Calculated properties

With PET-MAD-S 1.6 (machine-learned potential), we obtain for Ag2AuGaF6 (space group C2/m) a lowest zone-centre optic mode frequency (negative when imaginary) of 46.91 cm^-1.
With HSE06+BSE, we obtain for AlB4N5 (space group I-4) (-3% uniaxial strain along [001]) a n at 589 nm including e–h interaction of 2.168.
With GGA-PBEsol, we obtain for HfMoNiGa5 (space group Pmm2) a computed E_gap of 0.00 eV.
Measurements on HgBrI (alloy, Cmc21) at ambient pressure find a band gap of 2.7 eV (approximate absorption edge from UV-vis diffuse reflectance). Calculations on HgBrI (space group Cmc21) (at 2 GPa) with DD-RSH-CAM yield a computed E_gap of 3.29 eV.
Calculations on NbNi2Si (space group Fm-3m) with SevenNet-0 (machine-learned potential) (remark: without LO-TO splitting) yield a highest phonon wavenumber at q = 0 (without LO–TO splitting) of 249 cm^-1.
With GGA-PBEsol, we obtain for Ga3As2Sb (space group P-3m1) a volume per atom of 20.2 Å^3/atom.
Calculations on CsNaMgCdBi2 (space group Pmm2) with MACE-MPA-0 (machine-learned potential) yield a lowest zone-centre optic mode frequency (negative when imaginary) of 37.44 cm^-1.
With PET-OMAD-S (machine-learned potential), we obtain for Sn2Si2CGe3 (space group Cmm2) (remark: without LO-TO splitting) a highest phonon wavenumber at q = 0 (without LO–TO splitting) of 589 cm^-1.
Calculations on MgSc2ZrO6 (space group R3) with MACE-MPA-0 (machine-learned potential) yield a bulk elastic modulus of 153 GPa.
With r²SCAN, we obtain for Ga2TeS (space group P-6m2) (P3m1 order with 0% unlike pairs) (remark: doubtful: it includes the strain energy of another functional's geometry) a formation energy per atom of -0.55 eV atom⁻¹.
Calculations on body-centered cubic niobium (-1.6% biaxial strain in the (110) plane) with PBEsol+DMFT yield a maximum long-time d-shell magnetic moment in the paramagnetic phase of 0.123 Bohr magnetons, an instantaneous d-shell moment (maximum over sites) of 1.741 Bohr magnetons and a quasiparticle mass enhancement 1/Z of 1.117.
Calculations on MgGa2SiN4 (space group Pmm2) with r²SCAN yield a volume per atom of 11.1 Å^3/atom.
As measured, TiGe2 (Fddd) has a = 8.618, b = 5.037, c = 8.796 Å (powder XRD, on the paper's own axes) and a density of 6.69 g/cm³ (TiSi2 type, X-ray). With GGA-PBEsol, we obtain for C54 titanium digermanide (space group Fddd) a cell parameter a of 5.002 angstrom, a length of lattice vector b of 8.525 angstrom, a cell length c of 8.727 angstrom, a mass per unit volume of 6.894 g/cm^3 and an average nearest-neighbour interatomic distance of 2.607 angstrom.
Calculations on B6NAs5 (space group Pmm2) with HSE yield a computed E_gap of 1.17 eV.
Calculations on Fe2B3 (space group Cmcm) with r²SCAN yield a formation energy per atom of -0.09 eV atom⁻¹.
Calculations on SnSiSSe3 (space group P21/m) with rev-vdW-DF2 yield a computed E_gap of 0.35 eV.